hybrid DFT (HSE06) run on MgO6Sn2Zn [R3, No. 146] finished: theoretical widest gap near the Fermi level = 3.763 eV, theoretical gap between filled and empty levels = 3.763 eV
r2SCAN+D4 run on Ag2AlGaS4 [I-4, No. 82], neutral Ag-on-S antisite defect (AgS), pure-element reservoirs, 32-atom supercell (remark: doubtful: it includes the strain energy of another functional's geometry) finished: defect formation energy = 4.06 eV
PBE+D3(BJ) run on BiCdClO2 [P21/m, No. 11], two-dimensional (2D) nanosheet, 2 ML finished: electron affinity = 4.04 eV
DFT-PBEsol run on beta-disodium disulfide (11-20), 11.1 Å thin film finished: mean distance to the nearest neighbour = 2.466 Å, distance between the film's outermost nuclei = 8.828 Å, shortest distance between two atoms = 2.159 Å
DFT (r2SCAN) run on Nb3Si6Ti7 [P-62m, No. 189], Hf at the Ti position (HfTi) (15-fold site), site fraction 1/14 finished: substitution energy = -0.17 eV
HSE06@PBE run on InGaS2 [R3m], sheet, 4 layers (remark: doubtful) finished: electron affinity = 4.98 eV
WC run on GeSi2O6 [C2], neutral O vacancy (site 1 of 3), 36-atom cell, from the pure elements (remark: doubtful: it includes the strain energy of another functional's geometry) finished: defect formation energy = 3.86 eV
DFT (LDA) run on β-MgCl2 [P-3m1], sheet, 1 layer finished: electron affinity = 2.96 eV
SevenNet-l3i5 (machine-learned potential) run on Al3As2Sb (100) [I-4m2, No. 119], 6.3 Å thin film finished: surface energy = 0.57 J/m2
DFT-PBEsol run on MgMnN2 (110) [I-42d, No. 122], 4.8 Å thin film (remark: doubtful) finished: theoretical band gap = 0.00 eV
GFN1-xTB (tight binding) run on CSi5Sn2 [P-42m, No. 111] finished: volume = 20.6 Å³/atom
DFT-PBE run on BaCd2P2 [P-3m1] finished: lattice constant a = 4.451 Å, lattice constant c = 7.601 Å; vs lab value: a = 4.402 Å (powder, Guinier X-ray diffraction)
BLYP run on AlAs2In [R3m, No. 160], neutral As vacancy (VAs) (next to 1 Al and 3 In), 32-site supercell finished: theoretical gap between filled and empty levels = 0.000 eV
r2SCANh run on Mg2S3SeZn2 [P3m1, No. 156] finished: theoretical smallest direct gap = 3.056 eV
DFT-PBE run on CoFe (11-20) [P-6m2, No. 187], 7.3 Å thin film finished: work function = 3.41 eV
vdW-DF-cx run on Ti2SeS [P-6m2], (11-20) surface, 11.5 Å film (remark: doubtful: it includes the strain energy of another functional's geometry) finished: surface energy = 1.47 J/m2
DFT-PBEsol run on Cu4KS3 [P4/mmm, No. 123], Se at the S position (SeS) (4-fold site), site fraction 1/12 finished: density of states within about 0.4 eV of the Fermi level = 0.497 states/eV per atom
DFT-PBEsol run on ScAl3O6 [R3] finished: lattice constant a = 4.930 Å, lattice constant c = 13.26 Å
DFT (r2SCAN) run on ZrS2 [Pca21], (100) surface, 6.4 Å film finished: mean distance to the nearest neighbour = 2.426 Å, distance between the film's outermost nuclei = 5.324 Å, shortest distance between two atoms = 2.339 Å
DFT-PBEsol run on CaGa (100) [Cmcm, No. 63], 3.9 Å thin film finished: surface energy = 0.74 J/m2
DFT-PBE run on hcp aluminium [P63/mmc, No. 194], neutral O interstitial (O_{i}), pure-element reservoirs, 36-atom supercell (remark: doubtful: it includes the strain energy of another functional's geometry) finished: defect formation energy = -3.13 eV
DFT-PBEsol run on Cd5S4Se (100) [Imm2, No. 44], 4.2 Å thin film finished: theoretical band gap = 2.05 eV
DFT (r2SCAN) run on Al2As5Ga3 [R3m, No. 160], neutral Ga-on-As antisite defect (GaAs) (site 1 of 5), 40-site supercell (remark: doubtful) finished: net spin moment of the cell = 0.148 μB, largest spin moment on one atom = 0.014 μB
MACE-MPA-0 (machine-learned potential) run on geversite (platinum diantimonide), neutral Sb vacancy (VSb), Pt-rich limit, 24-atom supercell finished: defect formation energy = 1.74 eV
r2SCAN+D4 run on willemite-II Si3N4 [I-43d], neutral H interstitial, 28-atom cell finished: theoretical widest gap near the Fermi level = 4.625 eV, theoretical gap between filled and empty levels = 0.000 eV; vs lab value: undoped Si3N4 (amorphous): band gap = 5.0 eV (stoichiometric)
PET-OMAD-S (machine-learned potential) run on HgS4SnZn [I-4, No. 82] finished: energy of formation = -0.43 eV/atom
DFT-PBE run on CrFeTe2 [Imm2], (010) surface, 17.1 Å film finished: work function = 4.58 eV
GLLB-SC run on wurtzite zinc telluride (10-10), 7.5 Å thin film finished: theoretical band gap = 2.81 eV; vs lab value: ZnTe (P63mc): band gap = 2.3 eV (nanostructure, micro-photoluminescence of single nanowires at room temperature)
DFT (LDA) run on alpha-cristobalite SiO2 [P41212], (001) surface, 5.3 Å film finished: electron affinity = 4.93 eV; vs lab value: SiO2 (amorphous): electron affinity = 0.9 eV (298 K)
AM05 run on AuPd [R-3m, No. 166] finished: theoretical band gap = 0.00 eV
DFT-PBE run on AlB6InP4Sb4 [Cm, No. 8] finished: volume = 17.6 Å³/atom
WC run on B3As2Sb [P3m1], (11-20) surface, 7.0 Å film (remark: doubtful: it includes the strain energy of another functional's geometry) finished: surface energy = 1.43 J/m2